Calculated properties

Mn2Co5Pt (P4mm); PET-OMat-S (machine-learned potential) (remark: without LO-TO splitting); highest optical phonon frequency at Γ: 269 cm⁻¹
MnP-type vanadium(II) sulfide, -0.8% [100] uniaxial strain; GGA-PBEsol; mean atomic volume: 13.0 A^3/atom; vs experiment: unstrained VS (Pnma): volume 14.11 Å³/atom (diffraction)
Au2 Hg1 S3 Si1 Te1 (Cm, no. 8); GGA-PBEsol; ΔE<sub>f</sub>: -0.17 eV per atom
Zr<sub>4</sub>TiCrN<sub>6</sub> (zirconium titanium chromium nitride) (C2/m, no. 12); GGA-PBEsol; calculated E<sub>gap</sub>: 0.00 eV
monogermane (C2/c, no. 15), external pressure of 2 GPa; r2SCAN+D3(BJ); unit-cell edge length a: 7.844 Å; unit cell dimension b: 3.992 Å; unit-cell parameter c: 7.751 Å; density ρ: 2.458 g cm⁻³; average distance from each atom to its closest neighbor: 1.518 Å; average Ge-site bond length (4 nearest neighbors): 1.518 Å
cobalt(II) pyrovanadate (C2/c, no. 15); WC; maximum spin magnetic moment on a single atom: 2.477 Bohr magnetons
SrAg<sub>6</sub>Si<sub>2</sub> (strontium silver silicide) (P4/mmm, no. 123); HSE; density of states within about 0.2 eV of the Fermi energy: 0.252 states/eV per atom; VRH Young's modulus: 92.00 GPa; single-crystal elastic constant C11: 127.9 GPa; single-crystal elastic constant C12: 39.17 GPa; single-crystal elastic constant C13: 65.15 GPa; single-crystal elastic constant C44: 47.14 GPa
Cr2 K1 O8 Rb1 Sr1 (R3m, no. 160), (0001) biaxial strain, ε = +3%; SevenNet-0 (machine-learned potential); mean atomic volume: 17.1 A^3/atom
Ge1 Mn1 Te4 (C2/m, no. 12); rVV10; total magnetic moment per atom: 0.39 μ_B/atom
AgBSi4N4 (P-43m); GGA-PBEsol; mean atomic volume: 27.9 A^3/atom
VIrSe<sub>4</sub> (vanadium iridium selenide) (C2/m, no. 12); rev-vdW-DF2; ΔE<sub>f</sub>: -0.41 eV per atom
Ba<sub>2</sub>SrCaS<sub>4</sub> (barium strontium calcium sulfide) (Cmmm, no. 65); PET-OMat-S+D3(BJ) (machine-learned potential); mean atomic volume: 29.0 A^3/atom